When Zn3Sb4O6F6 (I-43m) is measured, the volume is 14.14 Å³/atom (293 K, diffraction). At the HSE06 level, Zn3Sb4O6F6 [I-43m] shows an atomic volume of 14.6 A^3/atom. At the r2SCAN level, Ir3Cd2P [P4132] shows an atomic volume of 15.7 A^3/atom. At the r2SCAN level, Hg3Hf2N [P-3m1] shows an atomic volume of 18.6 A^3/atom. According to r2SCAN, Y3B12Se2 [I4/mmm] has an atomic volume of 13.2 A^3/atom. According to optB86b-vdW, Tl2PdK2 [Cmce] has an atomic volume of 32.9 A^3/atom. According to r2SCAN+rVV10, Sc3AsS3 [I4_132] has an atomic volume of 21.1 A^3/atom. At the r2SCAN level, TiSi39C40 [Pm] shows an atomic volume of 10.4 A^3/atom. At the r2SCAN level, Ti2MoB4C [R-3m] shows an atomic volume of 8.9 A^3/atom. At the r2SCAN+rVV10 level, Ru2AsP [P21/m] shows an atomic volume of 14.2 A^3/atom. According to HSEsol, YCu16Zn7AlSi7Te32 [Cm] has an atomic volume of 26.4 A^3/atom. At the r2SCAN level, Pt8RbSi8 [P422] shows an atomic volume of 18.9 A^3/atom. According to LDA, InAuHf [F-43m] has an atomic volume of 21.2 A^3/atom. According to r2SCAN, V4LiO10 [C2/m] has an atomic volume of 12.7 A^3/atom. According to HSE06, Li4KCsSe2S [P4/nmm] has an atomic volume of 23.2 A^3/atom. According to r2SCAN+U, V3HgMg4P16O48 [P-1] has an atomic volume of 12.3 A^3/atom. According to r2SCAN, Ba2SF2 [P-3m1] has an atomic volume of 25.0 A^3/atom. At the r2SCAN level, Hf3KN4 [R3m] shows an atomic volume of 13.5 A^3/atom. At the r2SCAN+rVV10 level, Sn2Zn7MgPb2O8 [P1] shows an atomic volume of 15.3 A^3/atom. At the r2SCAN level, TcSc [Pm-3m] shows an atomic volume of 16.9 A^3/atom. At the r2SCAN level, Na12V4O17 [P1] shows an atomic volume of 14.5 A^3/atom. According to r2SCAN, Bi5Ge2O12 [C2/m] has an atomic volume of 13.9 A^3/atom. According to r2SCAN, Pa4N5Te3 [I4/mmm] has an atomic volume of 20.2 A^3/atom. According to PBEsol, NiHf8C4S8 [P3m1] has an atomic volume of 16.9 A^3/atom. As measured, NaSbO3 (R-3) has a volume of 12.92 Å³/atom (diffraction). According to r2SCAN, brizziite (NaSbO3) has an atomic volume of 13.0 A^3/atom. When Ca5Ge3O11 (P-1) is measured, the volume is 13.60 Å³/atom (diffraction). According to HSE06, Ca5Ge3O11 [C2/m] has an atomic volume of 13.8 A^3/atom. At the r2SCAN level, TaHfC2 [P4/nmm] shows an atomic volume of 11.7 A^3/atom. At the r2SCAN+U level, Mo7WEr8O24 [P-1] shows an atomic volume of 12.1 A^3/atom. According to r2SCAN+rVV10, In3Sc8Ca3Se8S8 [R-3m] has an atomic volume of 23.4 A^3/atom. According to r2SCAN+rVV10, BiSrSbO6 [P312] has an atomic volume of 15.1 A^3/atom. When VO (Fm-3m) is measured, the volume is 8.57 Å³/atom (diffraction). According to r2SCAN+U, VO [C2/m] has an atomic volume of 10.7 A^3/atom. At the r2SCAN level, Zr19MoSb12N3Te [P312] shows an atomic volume of 20.5 A^3/atom. According to optB86b-vdW, Ga7Ge9Te8 [R3m] has an atomic volume of 28.2 A^3/atom.